rhombohedral potassium mercury bromide KHgBr₃ [R3̄c, No. 167] by PET-OMat-S (machine-learned potential) -> enthalpy of formation -1.07 eV/atom [experiment: KHgBr3 (phase not stated): formation enthalpy = -550.2 kJ/mol]
cubic intermetallic VMn [Pm3̄m, No. 221], +1.8% shear deformation between [001] and [110] by AM05 -> mean Fermi velocity ⟨v_F⟩ 4.973 10⁵ m/s
monoclinic ordered NbAs₀.₂₅P₀.₇₅ [C2, No. 5], -1% biaxial strain parallel to (001) by LDA -> V/N 15.5 A^3/atom
CoNiIn2 [P4/mmm], -2.4% biaxial strain in the (001) plane by RPBE -> density of states within about 0.2 eV of the Fermi energy 0.600 states/eV per atom, mean Fermi velocity ⟨v_F⟩ 4.467 10⁵ m/s, spin polarization near the Fermi level -13.68 %, maximum atom-resolved spin moment 0.740 μ_B, total energy per atom referenced to zero strain 7.254 meV/atom, mean in-plane stress σ_∥ (positive = tensile) -2.460 GPa
tetragonal zirconium sulfide ZrS₂ [P4₂/nmc, No. 137] by r²SCAN -> V/N 20.8 A^3/atom
CrSi2-type TaGe₂, +1% uniaxial strain parallel to [0001] by r²SCAN -> density of states within about 0.2 eV of the Fermi energy 0.351 states/eV per atom, total energy per atom referenced to zero strain 1.921 meV/atom, tension-positive uniaxial stress 3.908 GPa
trigonal ordered Hf₀.₅Zr₀.₅S₀.₇₅Se₁.₂₅ [P3m1, No. 156], +1% biaxial strain parallel to (0001) by LDA (remark: doubtful: the gap is so narrow that the bands may be inverted) -> harmonic mean of the directional hole effective masses 0.290 m₀
hexagonal titanium cobalt silicide TiCoSi [P6̄2m, No. 189], ε_biax = -4.5% in the (0001) plane, all other strains zero by PET-OMat-S (machine-learned potential) -> total energy per atom referenced to zero strain 74.32 meV/atom, mean in-plane stress σ_∥ (positive = tensile) -22.91 GPa
cubic ordered Ba₀.₅Sr₀.₅Zr₀.₅Ti₀.₅O₃ [F4̄3m, No. 216], +2% biaxial strain parallel to (001) by r²SCAN -> V/N 13.8 A^3/atom
cubic niobium aluminum antimonide Nb₆AlSb [Pm3̄, No. 200], +1.5% strain along [111], no Poisson relaxation by PBE -> average distance from each atom to its closest neighbor 2.673 Å, shortest Sb nearest-neighbour distance 2.960 Å, maximum first-shell bond length around antimony 2.960 Å
monoclinic ordered PbS₀.₅Se₀.₅ [P2₁/m, No. 11], -2.4% uniaxial strain parallel to [001] by PBE -> lattice parameter along the a axis 10.63 Å, cell parameter along the b axis 4.359 Å, c lattice constant 10.33 Å, ρ 7.702 g/cc, average distance from each atom to its closest neighbor 3.019 Å, shortest Pb nearest-neighbour distance 2.987 Å
Ce3HfO8 [P4/mmm] by PBE -> enthalpy of formation -3.37 eV/atom
wurtzite AlSb [P6₃mc, No. 186] by PBEsol -> polycrystalline shear modulus in the Voigt-Reuss-Hill approximation 28.02 GPa, Young's modulus E in the Hill approximation 71.63 GPa, second-order elastic constant C11 95.09 GPa, second-order elastic constant C12 37.41 GPa, second-order elastic constant C13 27.30 GPa [experiment: AlSb (F-43m): shear modulus = 32.5 GPa (isotropic average); AlSb (zincblende, F-43m): Young's modulus = 79.4 GPa (isotropic polycrystal average)]
hexagonal intermetallic LaPt₃Ga₂ [P6/mmm, No. 191] by r2SCAN+rVV10 -> density of states within about 0.2 eV of the Fermi energy 0.322 states/eV per atom
orthorhombic tantalum titanium nitride TaTiN₂ [Imm2, No. 44] by MACE-MPA-0 (machine-learned potential) -> V/N 10.3 A^3/atom
SrCaNi5Zn5 [Cmm2], -1.5% uniaxial strain along [100] by MACE-MPA-0 (machine-learned potential) -> V/N 15.9 A^3/atom
4H-SiC [P6₃mc, No. 186], -1% uniaxial strain parallel to [0001] by GW (G0W0@PBE) -> calculated lowest direct band-gap energy E_dir 4.379 eV [experiment: unstrained SiC (3C, F-43m): smallest direct gap = 6.0 eV (298 K)]
orthorhombic molybdenum zirconium titanium silicide MoZrTi₂Si₄ [Pmmm, No. 47] by WC -> enthalpy of formation -0.47 eV/atom
rhombohedral ordered AlSe₀.₅S₀.₅ [R3m, No. 160], under an applied pressure of 3 GPa by LDA -> V/N 20.8 A^3/atom
lead phosphide PbP, atomically thin sheet by PBEsol -> average distance from each atom to its closest neighbor 2.626 Å, thickness between the outermost atoms 5.882 Å, lattice parameter along the a axis 4.063 Å, cell parameter along the b axis 23.98 Å, Pb-site bond length averaged over the 4 nearest neighbours 2.725 Å
δ-MoN [P6₃mc, No. 186], +0.75% uniaxial strain parallel to [0001] by LDA -> calculated bandgap energy 0.00 eV [experiment: unstrained MoN (hexagonal, ordered, P63mc): band gap = 0 eV (a metal, no gap)]
orthorhombic PbAu₂PAs [Amm2, No. 38], using the Au₂PbPSb cell parameters by PBE -> average distance from each atom to its closest neighbor 2.562 Å, As-site bond length averaged over the 4 nearest neighbours 2.510 Å
hexagonal hafnium tungsten nitride HfWN₂ [P6̄m2, No. 187], +1.5% uniaxial strain parallel to [11̄00] by PBEsol -> density of states within about 0.2 eV of the Fermi energy 0.341 states/eV per atom, total energy per atom referenced to zero strain 1.662 meV/atom, tension-positive uniaxial stress 3.816 GPa
Sn [Fm-3m] by LDA -> V/N 25.8 A^3/atom [experiment: Sn (I41/amd): volume = 27.06 Å³/atom (298 K, diffraction)]